Q: What does r2SCAN meta-GGA give for orthorhombic IrSi?
A: The shear modulus of elasticity is 96 GPa and the E is 252 GPa.

Task: estimate the r2SCAN meta-GGA result for a (1 0 0) slab of antiperovskite La3AlN.
Answer: surface energy 0.87 J/m^2

Task: estimate the r2SCAN meta-GGA result for SrAl4O7 (C2/c, no. 15).
Answer: r2SCAN-BTE phonon thermal conductivity at 300 K, maximised over all directions 10.96 W/(m·K)

Q: What does r²SCAN+rVV10 give for a (3 3 1) slab of Sc2OsPt (Fm-3m, no. 225)?
A: The surface energy is 2.41 J/m^2.

Task: estimate the Boltzmann equation in r²SCAN+U result for Ag2CuFeO4 (P2/m, no. 10).
Answer: wave-like tunneling fraction of the lattice thermal conductivity at 300 K from the Boltzmann transport equation with r2SCAN+U 1.04 % and mean relative phonon linewidth at 300 K (BTE, r2SCAN+U) 1.26 %

Task: estimate the r2SCAN meta-GGA result for a (1 1 0) slab of Sc6Co2In (Immm, no. 71).
Answer: surface energy 1.31 J/m^2

In the lab, Y2Mn2O7 (Fd-3m) shows a saturation moment per atom of 0.4818 μB (powder, 5 K, magnetization versus field).
Task: estimate the r2SCAN meta-GGA result for Y2Mn2O7 (Fd-3m, no. 227).
Answer: maximum local magnetic moment 2.58 μB, magnetisation μ_0M 0.58 T and lowest energy among non-FM spin configurations, referenced to FM 1 meV per magnetic atom

Task: estimate the r2SCAN meta-GGA result for Na3Ag3W2O6F6 (R-3, no. 148).
Answer: computed Kane energy E_P of the lowest direct interband transition 0.00 eV

Task: estimate the Boltzmann equation in r²SCAN+rVV10 result for GaSi2Sb (I-42d).
Answer: Wigner coherence term as a fraction of the total lattice thermal conductivity at 300 K (r2SCAN, Boltzmann transport) 0.34 %, max/min LTC anisotropy at 300 K (DFT-r2SCAN + BTE) 1.09, lowest directional κ_L at 300 K (r2SCAN, phonon BTE) 52.73 W/(m·K), mean fractional phonon linewidth at T = 300 K from r²SCAN Boltzmann transport calculations 0.22 % and direction-averaged lattice thermal conductivity κ_L at 300 K from dispersion-corrected r2SCAN 56.0 W/(m·K)

Task: estimate the r2SCAN meta-GGA result for LiTiSi2O6 (C2/c) (remark: the magnetic order is undecided).
Answer: maximum local magnetic moment 0.68 μB and magnetisation μ_0M 0.11 T

Q: What does r2SCAN meta-GGA give for TaPtSi (Pnma, no. 62)?
A: The volume per atom is 15.1 Å^3/atom.

Task: estimate the r²SCAN+rVV10 result for Na3Se2S (P-62m, no. 189).
Answer: computed bandgap 0.30 eV

Task: estimate the r2SCAN meta-GGA result for a (1 0 0) slab of CdZn3Se4 (P-43m, no. 215).
Answer: surface energy 0.52 J/m^2

Task: estimate the r2SCAN meta-GGA result for a (2 3 0) slab of wurtzite-stannite Cu2HgSiS4 (remark: perhaps lowered by a distortion).
Answer: surface energy 0.31 J/m^2

Task: estimate the HSE06 hybrid DFT result for CsAl(SeO4)2 (P-3, no. 147).
Answer: computed bandgap 5.88 eV

Task: estimate the r2SCAN meta-GGA result for Y2SiSe (I41/amd, no. 141).
Answer: net magnetic moment μ 0.00 μB per atom